compound; space group; system; observed; method; remark; result
zirconium platinum silicide (ZrPt6Si4); P-6m2, No. 187; -; -; r2SCAN+SOC; -; density of states within about 0.4 eV of the Fermi level 0.315 states/eV per atom
strontium ruthenium hydride (Sr2RuH6); Fm-3m, No. 225; +1% biaxial strain in the (001) plane; -; LDA; -; "energy relative to the unstrained cell 0.776 meV/atom; mean in-plane stress, positive in tension 1.240 GPa"
sodium manganese hydride (Na3MnH6); R-3, No. 148; -3.6% biaxial strain in the (11-20) plane, other dimensions held; -; HSEsol; -; lowest optical phonon at the zone centre (negative if imaginary) 66.43 cm⁻¹
CdMg3Se4; Pmm2; -; -; HSE12; -; calculated smallest direct gap 3.247 eV
iron nickel telluride (FeNi2Te4); C2/m, No. 12; -; -; PBEsol; -; lowest optical phonon at the zone centre (negative if imaginary) 57.68 cm⁻¹
BeGeHgSe4; I-4, No. 82; -; -; PBEsol; -; lowest optical phonon at the zone centre (negative if imaginary) 51.78 cm⁻¹
Al2CuNiRu2Ti2; P-4m2, No. 115; -; -; SevenNet-l3i5 (machine-learned potential); -; "shear modulus (Hill average) 27.73 GPa; Young's modulus (Hill average) 79.22 GPa; elastic constant C11 234.4 GPa; elastic constant C12 144.3 GPa; elastic constant C13 173.6 GPa; elastic constant C33 206.8 GPa"
S2Sb2Se; R3m, No. 160; -; -; HSE06+D3(BJ); -; formation energy -0.30 eV per atom
calcium palladium fluoride (CaPdF6); Fm-3m, No. 225; +1% biaxial strain in the (111) plane; unstrained CaPdF6 (R-3): volume 14.18 Å³/atom (diffraction); vdW-DF-cx; -; volume 18.2 Å³ per atom
intermetallic Ca2Au3Ga; Cm, No. 8; -; -; r2SCAN+SOC; doubtful: it includes the strain energy of another functional's geometry; formation energy -0.78 eV per atom
Ce2O2Se; P-3m1; -; -; PBEsol; -; magnetic moment 0.40 μB per atom
barium copper hafnium sulfide (BaCu2HfS4); I222, No. 23; -; -; PBEsol; -; formation energy -1.17 eV per atom